Calculated properties

| formula | space group | case | method | remark | result | experiment |
|---|---|---|---|---|---|---|
| Cd2MgSe3 | P3m1 | - | PBEsol+D3 | - | atomic volume 27 Å^3/atom | - |
| K2CsF3 | P-3m1 | - | GW (G0W0 from r2SCAN) | - | theoretical minimum direct band gap 9.376 eV | - |
| AgPtIr2Mo4 | Pmm2 | - | SevenNet-0 (machine-learned potential) | - | G_VRH 56.87 GPa; Young's modulus (Voigt–Reuss–Hill average) 159.8 GPa; ν_VRH 0.405; polycrystalline longitudinal elastic wave velocity vl 4.980 km s⁻¹; isotropic aggregate VS 1.990 km s⁻¹; Debye temperature from elastic constants 269.3 K | - |
| AgPd2Mg | Fm-3m | - | GGA-PBEsol | - | density of states within about 0.2 eV of the Fermi energy 0.190 states/eV per atom; average Fermi velocity 9.644 10⁵ m/s | - |
| Al2Ga6P5Sb3 | R3m | biaxial ε∥ = +0.8%, (11-20) plane | GGA-PBEsol | - | strain energy 1.207 meV/atom; direction-averaged in-plane stress σip (positive for tension) 1.059 GPa | - |
| SnGe2C | P3m1 | - | mBEEF | doubtful: it includes the strain energy of another functional's geometry | ΔEf 1.1 eV atom⁻¹ | - |
| InScN2 | P-6m2 | - | GGA-PBEsol | - | relative energy vs. the P-3m1 ordering with 50% heteroatomic pairs 33.30 meV/atom | - |
| WMo2Se6 | P-6m2 | +3% biaxial strain in the (0001) plane | rMGGAC | - | conduction-band effective mass 0.67 m0 | - |
| CrRb3H6 | Fm-3m | - | GGA-PBEsol | - | incompressibility 23 GPa | - |
| GaPd2Ba | Pmmn | - | r²SCAN | - | length of lattice vector a 4.366 Å; b-axis length 7.035 Å; lattice parameter c 6.164 Å; crystal density 7.367 g/cc; mean distance to the closest neighbouring atom 2.752 Å | - |
| Ba3As2S8 | P-3m1 | - | r²SCAN | - | conduction-band effective mass 0.41 m0 | - |
| IrMn8 | I4/mmm | on the lattice of IrNi8 | SevenNet-l3i5 (machine-learned potential) | - | incompressibility 337 GPa | - |
| NiMn5 | Amm2 | - | LDA | - | density of states within about 0.2 eV of the Fermi energy 1.301 states/eV per atom | - |
| CuRbCs2F6 | Fm-3m | - | vdW-DF-cx | - | theoretical electronic band gap 1.0 eV | - |
| HgRb2Cs2Sb2 | R-3m | - | HSE | - | conduction-band effective mass 0.28 m0 | - |
| Hf4C2AsS | P-6m2 | - | MS-PBEl | - | R(589 nm) 45.72 %; n at 589 nm 2.914; Im(ñ) at 589 nm 2.481; n at 193 nm 2.323; Im(ñ) at 193 nm 1.902 | - |
| BiTe | P4/mmm | - | r2SCAN+D3(BJ) | doubtful: it includes the strain energy of another functional's geometry | ΔEf -0.1 eV atom⁻¹ | BiTe (P-3m1): formation enthalpy -34 kJ/mol (298 K, EMF of concentration cells) |
| Rh3Mn2Li | P4/mmm | - | PET-OMat-S (machine-learned potential) | - | atomic volume 13 Å^3/atom | - |
| Mn3Pt5 | P4/mmm | - | PBEsol+SOC | not the ground state | density of states within about 0.2 eV of the Fermi energy 0.840 states/eV per atom; largest local spin magnetic moment μ_spin 3.660 μ_B; largest single-atom μ_orb (magnitude) 0.049 μ_B | - |
| Au2MgF8 | I422 | - | B3PW91 | - | R(589 nm) 6.327 %; n at 589 nm 1.672; Im(ñ) at 589 nm 0.000; n at 193 nm 2.139; Im(ñ) at 193 nm 0.240 | - |
| Mo2NbTa | Pmmm | - | MACE-MPA-0 (machine-learned potential) | - | atomic volume 17 Å^3/atom | - |
| RuC4O4 | Ibam | - | rev-vdW-DF2 | - | atomic volume 15 Å^3/atom | RuC4O4 (P21/c): volume 15.91 Å³/atom (diffraction) |
| In2Al5P4As3 | R3m | - | HSE | - | theoretical electronic band gap 1.4 eV | - |
| Hf3TaAl2C2 | P-3m1 | - | vdW-DF2 | - | density of states within about 0.4 eV of the Fermi energy 0.360 states/eV per atom | - |